PBEsol run on orthorhombic Ag3AuPd4Pt [Imm2] finished: mean atomic volume = 15.4 A^3/atom
PBEsol run on Nb7Cu [I4/mmm] finished: mean atomic volume = 16.9 A^3/atom
PET-OMAD-S (machine-learned potential) run on tetragonal La2Pt3RhSi4 [P-4m2] finished: C44 = 70.78 GPa, ν (Hill average) = 0.343, aggregate compressional wave velocity VP = 4.581 km/s, polycrystalline transverse sound velocity = 2.239 km/s, Debye temperature (elastic) = 287.4 K
r²SCAN run on tetragonal BiLa5Se4 [I4/m] finished: near-Fermi-level density of states (DOS, window half-width ≈ 0.2 eV) = 0.542 states/eV per atom
HSE06 run on Bi2O2Te [I4/mmm] finished: calculated VBM–CBM gap = 0.31 eV
PBEsol run on hexagonal CaHMnP [P63mc], with the lattice vectors of CaCdPH finished: near-Fermi-level density of states (DOS, window half-width ≈ 0.2 eV) = 0.448 states/eV per atom, spin polarisation of the electronic states near the Fermi level = -39.20 %, highest spin magnetic moment among all atomic sites = 3.884 Bohr magnetons
HSE06+D3(BJ) run on trigonal Pt3SnTe8 [P-3m1] finished: near-Fermi-level density of states (DOS, window half-width ≈ 0.4 eV) = 0.276 states/eV per atom
r2SCAN+D4 run on monoclinic C3Cl3N3 [C2/c] finished: mean atomic volume = 17.1 A^3/atom [measured: C3Cl3N3 (Pmmn): volume = 21.63 Å³/atom (diffraction)]
r²SCAN run on CdB2O4 [I4/m], -3.6% uniaxial strain along [001], other dimensions held finished: calculated Eg^dir = 4.008 eV
r²SCAN run on V3Co [Pm-3n], -1% uniaxial strain along [001] finished: mean atomic volume = 12.2 A^3/atom
PBEsol run on tetragonal NiPd2Sc [P4/mmm], AFM, alternating (100) planes finished: c lattice constant = 3.906 Å, ρ = 9.156 g/cc, mean nearest-neighbor separation = 2.712 Å
MN15-L run on N [P63/mmc] (remark: doubtful) finished: hole effective mass mh* harmonically averaged over directions = 3.380 m_e
HSE06 run on SiO2 [P6322] finished: calculated VBM–CBM gap = 7.32 eV [measured: SiO2 (amorphous, fused silica): band gap = 9.0 eV (298 K)]
PBEsol run on hexagonal GaP2Zr6 [P-62m] finished: mean atomic volume = 18.8 A^3/atom
MACE-MPA-0 (machine-learned potential) run on orthorhombic ordered In0.5Ga0.25Al0.25Sb [Amm2] finished: ΔEf = -0.14 eV per atom
HSE06 run on orthorhombic CrPt2 [Immm], with the lattice vectors of NbPt2 finished: near-Fermi-level density of states (DOS, window half-width ≈ 0.2 eV) = 0.624 states/eV per atom, spin polarisation of the electronic states near the Fermi level = 44.34 %, highest spin magnetic moment among all atomic sites = 3.643 Bohr magnetons
PET-OMAD-S (machine-learned potential) run on tetragonal AlPd5Zn4 [P4/mmm] finished: ΔEf = -0.65 eV per atom
r²SCAN run on monoclinic BiSbSe3 [Cm] finished: mean atomic volume = 31.0 A^3/atom
MACE-MPA-0 (machine-learned potential) run on tetragonal Co4Cu [I4/m] finished: bulk elastic modulus = 178 GPa
HSE06 run on trigonal Cd5STe5Zn [P3m1] finished: calculated Eg^dir = 1.160 eV, hole effective mass mh* harmonically averaged over directions = 0.291 m_e
WC run on ilmenite-type NiO3Ti, under 12 GPa finished: calculated VBM–CBM gap = 0.85 eV
r²SCAN run on monoclinic NiPtSi2 [Pm], +1.6% biaxial (001) strain at constant perpendicular cell length finished: mean nearest-neighbor separation = 2.347 Å, shortest center-to-vertex distance in the Ni coordination polyhedron = 2.273 Å, maximum distance from Ni to its first-shell neighbors = 2.846 Å
PBEsol run on Cr3Ni [Pm-3n], +0.5% biaxial strain in the (001) plane finished: mean atomic volume = 11.0 A^3/atom
HSE06 run on Ag3Sn [P63/mmc], +1.6% biaxial strain in the (10-10) plane finished: calculated VBM–CBM gap = 0.00 eV [measured: unstrained Ag3Sn (Pmmn): band gap = 0 eV (a metal, no gap)]